We ran DFT (r2SCAN) on hexagonal ruthenium silicide Ru5Si (space group P-62m) and found that its theoretical band gap is 0.00 eV.
When triclinic gallium vanadium fluoride GaV5F24 (space group P-1) is calculated with r2SCAN+rVV10, the shear modulus is 22 GPa and the Young's modulus is 51 GPa.
We ran r2SCAN+rVV10 on tetragonal CuBSe2 (space group P-4m2) and found that its theoretical band gap is 0.61 eV.
We ran DFT (r2SCAN) on the (105) facet of tetragonal Ni-Pt compound Ni2Pt7 (space group I4/mmm) and found that its surface energy is 1.90 J/m².
We ran r2SCAN+rVV10 on rhombohedral actinium copper telluride AcCuTe2 (space group R-3m) and found that its volume is 43.7 Å³ per atom.
We ran DFT (r2SCAN) on chalcopyrite CuInS2 and found that its formation energy is -0.65 eV per atom. In experiments on it, the formation enthalpy is -221.7 kJ/mol.
When tetragonal Pb12Ti11TcO35F (space group P4mm) is calculated with DFT (r2SCAN), the bulk modulus is 77 GPa.
We ran DFT (r2SCAN) on the (311) facet of cubic silver niobium sulfide Ag3NbS4 (space group P-43m) (remark: may be polar) and found that its surface energy is 0.48 J/m².